DFT (PBEsol) predicts that D022 niobium trialuminide (remark: without LO-TO splitting) has a highest Γ-point phonon frequency of 359 cm-1.
DFT (PBEsol) predicts that TiVCN in P3m1 has a C12 of 165.4 GPa, a C13 of 119.7 GPa, a C33 of 749.5 GPa, a C44 of 96.18 GPa, a maximum atom-resolved spin moment of 0.208 μB and a directionally averaged bare plasma frequency of 3.633 eV.
As measured, unstrained InN (P63mc) has a volume of 15.39 Å³/atom (diffraction). PET-MAD-S 1.6+D3(BJ) (machine-learned potential) predicts that w-indium(III) nitride (+3% biaxial strain in the (0001) plane) has a volume of 16 Å3/atom.
In experiments on SiC (P63mc) at ambient pressure, the volume is 10.34 Å³/atom (diffraction). DFT (PBE) predicts that wurtzite carborundum (at 1.5 GPa) has a volume of 10 Å3/atom.
Experiment gives GaAs (F-43m) at ambient pressure a volume of 22.59 Å³/atom (diffraction). DFT (PBE) gives zinc-blende GaAs in F-43m (at 8 GPa) a volume of 22 Å3/atom.
Measurements on unstrained ScS (Fm-3m) find a volume of 17.23 Å³/atom (diffraction). DFT (PBE) predicts that rock-salt scandium monosulphide (+1.5% uniaxial strain along [110]) has a volume of 18 Å3/atom.
DFT (PBEsol) gives NaGe2 in P-3m1 (on the lattice of SrGe2) a ⟨dNN⟩ of 2.740 Å and an average of the 6 shortest interatomic distances from the Na site of 3.173 Å.
DFT (r2SCAN) predicts that AlMoC2 in P-6m2 (remark: doubtful) has an electron-phonon interaction constant lambda of 0.409.
In the lab, PbTiO3 (P4mm) at ambient pressure shows a C44 of 71 GPa (single crystal, Brillouin scattering). In the lab, PbTiO3 (perovskite, P4mm) at ambient pressure shows a Poisson's ratio of 0.2 (ceramic, approximate). In the lab, PbTiO3 (P4mm) at ambient pressure shows a Debye temperature of 337 K (polycrystal, calorimetric, specific heat). PET-OMAD-S (machine-learned potential) predicts that tetragonal PbTiO3 in P4mm (at 10 GPa) has a C44 of 67.36 GPa, a ν_VRH of 0.313, a longitudinal wave velocity of the polycrystalline aggregate of 5.760 km/s, a polycrystalline transverse sound velocity of 3.007 km/s and a ΘD (elastic) of 443.2 K.
Experiment gives GaP (F-43m) a hole mass of 0.5 m_e (zincblende, 300 K). DFT (PBEsol) predicts that zinc-blende GaP in F-43m has a directional harmonic mean hole mass ⟨1/mh*⟩⁻¹ of 0.206 m0 and an ω_max(Γ) of the simulation cell of 359.1 cm-1.
DFT (PBEsol) predicts that RuSiO4 in I41md has a volume of 9 Å3/atom.
In experiments on Mg3As2 (Pn-3m), the volume is 22.70 Å³/atom (diffraction). DFT (PBEsol) gives trimagnesium diarsenide in C2/m a volume of 21 Å3/atom.
In experiments on KI (Fm-3m), the volume is 43.78 Å³/atom (diffraction). DFT-LDA gives potassium iodide in Pm-3m a volume of 35 Å3/atom.
When unstrained Mg (P63/mmc) is measured, the electron–phonon coupling constant is 0.35 (recommended thermodynamic lambda). When unstrained Mg (hcp, P63/mmc) is measured, the resistivity is 4.48 μΩ cm (in the basal plane, 298 K). When unstrained Mg (hexagonal, P63/mmc) is measured, the resistivity is 3.8 μΩ cm (single crystal, along c, 298 K). DFT (PBEsol) gives hcp magnesium metal (+1.5% biaxial strain in the (0001) plane) a ρab (phonon-limited, 300 K) of 4.226 μΩ-cm, a c-axis ρe-ph at 300 K of 3.844 μΩ-cm, an electron-phonon interaction constant lambda of 0.258 and an electronic mean free path at T = 300 K of 24.61 nm.
CHGNet 0.3.0 (machine-learned potential) gives W3Mo in P4/mmm a C44 of 64.43 GPa, a ν_VRH of 0.412, a longitudinal wave velocity of the polycrystalline aggregate of 4.816 km/s, a polycrystalline transverse sound velocity of 1.860 km/s and a ΘD (elastic) of 248.5 K.
DFT (PBEsol) gives GaAlBAs3 in P3m1 an isotropic shear modulus μ (Hill approximation) of 50.15 GPa, a Young's modulus (Voigt–Reuss–Hill average) of 125.1 GPa, a C11 of 146.5 GPa, a C12 of 44.45 GPa and a C13 of 42.17 GPa.
DFT (PBEsol) gives CsSnAs in P63mc (remark: doubtful) a direction-averaged optical dielectric constant of 11.54, an average lattice thermal conductivity at 300 K of 1.311 W/(m K), a κ_lat ⊥ c at 300 K of 1.416 W/(m K), a κL,c(300 K) of 1.101 W/(m K), an average κL at 300 K (isotopically pure) of 1.320 W/(m K) and a zero-frequency electronic refractive index (directional average) of 3.397.
Experimentally, ZnSe (F-43m) has a band gap of 2.58 eV (298 K). GW (G0W0@PBE) predicts that zinc-blende ZnSe in F-43m has a theoretical lowest direct band-gap energy E_dir of 2.334 eV.
When unstrained ReO3 (Pm-3m) is measured, the volume is 13.02 Å³/atom (diffraction). DFT (PBE) predicts that cubic rhenium(VI) oxide in Pm-3m (-2.4% biaxial strain in the (001) plane) has a volume of 13 Å3/atom.
Experimentally, unstrained SiO2 (amorphous, fused silica) has a band gap of 9.0 eV (298 K). PBE0@PBE gives β-cristobalite SiO2 in I-42d (+2% uniaxial strain along [001]) a theoretical VBM–CBM gap of 8.3 eV.
PET-OMAD-S (machine-learned potential) gives SrCd2As2 in C2/m a volume of 25 Å3/atom.
In the lab, SrO (Fm-3m) shows a volume of 17.19 Å³/atom (298 K, diffraction). DFT (PBEsol) gives B1 strontia a volume of 17 Å3/atom.
DFT (PBE) predicts that Ba2LaIrO6 in R-3 has a net magnetization of 0.2 μB/atom.
DFT (r2SCAN) gives L12 Pt3In in Pm-3m (-1.5% biaxial strain in the (001) plane, other dimensions held) a D(E) averaged from about 0.2 eV below to about 0.2 eV above EF of 0.682 states/eV per atom, a ⟨vF⟩ of 4.311 10⁵ m/s, a directionally averaged bare plasma frequency of 5.157 eV, an unscreened plasma energy in the basal plane of 5.231 eV, a c-axis unscreened plasma energy of 5.004 eV and a ⟨ρλ⟩ (orientational average) of 9.378 10⁻¹⁶ Ω m².